TaW5 in Cmmm, at 6 GPa
functional: GGA-PBEsol
wavenumber of the lowest-lying optical phonon at the Brillouin zone centre (negative if imaginary): 152.3 cm⁻¹

BiSbS2Br2 in P-1
functional: HSE06+D3(BJ)
remark: doubtful
direction-averaged hole mass mh (harmonic mean): 0.936 m₀

LaAuAgGe2 (lanthanum gold silver germanide) in I-4m2, #119
functional: r2SCAN-L
mean density of states in a window of roughly ±0.2 eV centred on EF: 0.279 states/eV per atom

K-Be-Bi compound K4BeBi2 in R-3m, #166
functional: r2SCAN+SOC
formation enthalpy: -0.39 eV atom⁻¹

Mn-Ag compound MnAg2 in P4/nmm, #129
functional: HSE
remark: not the ground state; doubtful
spin polarization near EF: -24.01 %
Voigt–Reuss–Hill shear modulus: 24.60 GPa
Hill-averaged Young's modulus: 66.61 GPa
elastic stiffness c11: 124.1 GPa
elastic stiffness c12: 33.82 GPa
elastic stiffness c13: 70.21 GPa

BiSeBr in P63mc, +2.25% biaxial strain in the (0001) plane
functional: HSE06+D3
wavenumber of the lowest-lying optical phonon at the Brillouin zone centre (negative if imaginary): 16.19 cm⁻¹

ordered Ga0.25Al0.75N in Amm2, #38, +2% uniaxial strain along [100], other dimensions held
functional: GW (G₀W₀@HSE06)
theoretical band gap Eg: 4.85 eV
experiment: Ga0.25Al0.75N (alloy, wurtzite, P63mc): band gap = 5.25 eV (film, 300 K, deep-UV photoluminescence)

SrRuTeO6 in P312, #149, -2.4% uniaxial strain along [0001], other dimensions held
functional: HSEsol
theoretical band gap Eg: 1.78 eV

In2GaN3 (indium gallium nitride) in P-3m1, #164, -2% biaxial strain in the (0001) plane
functional: GGA-PBEsol
remark: without LO-TO splitting
ω_max(Γ): 585 cm⁻¹

HfZr2NbN4 (hafnium zirconium niobium nitride) in I4/mmm, #139
functional: TM
remark: doubtful: it includes the strain energy of another functional's geometry
formation enthalpy: -1.69 eV atom⁻¹

Zn4Si (zinc silicide) in I-42m, #121
functional: PET-OMat-S (machine-learned potential)
wavenumber of the lowest-lying optical phonon at the Brillouin zone centre (negative if imaginary): -47.55 cm⁻¹

LaAgZnAs2 (lanthanum silver zinc arsenide) in P3m1, #156
functional: r²SCAN
formation enthalpy: -0.82 eV atom⁻¹

TaTiGe (tantalum titanium germanide) in I4/mmm, #139
functional: HSE
elastic stiffness c33: 349.2 GPa
elastic stiffness c44: 51.99 GPa
polycrystalline Poisson's ratio ν (Hill average): 0.318
polycrystalline longitudinal elastic wave velocity vl: 5.207 km/s
polycrystalline transverse sound velocity: 2.688 km/s
Debye temperature from elastic constants: 354.9 K

GaAl2BP4 in R3m, #160, +2.4% biaxial strain in the (0001) plane, other dimensions held
functional: GGA-PBEsol
wavenumber of the lowest-lying optical phonon at the Brillouin zone centre (negative if imaginary): 76.02 cm⁻¹

Ba-In-Sn compound Ba2InSn3 in Cm, #8
functional: BEEF-vdW
remark: doubtful: it includes the strain energy of another functional's geometry
formation enthalpy: -0.50 eV atom⁻¹

LaCuO2 in P63/mmc, +0.5% biaxial strain in the (0001) plane
functional: HSE06+BSE
remark: doubtful
binding energy of the lowest Q = 0 exciton: 0.735 eV
lowest bright exciton energy: 3.346 eV
refractive index at λ = 589 nm from the Bethe–Salpeter equation: 2.284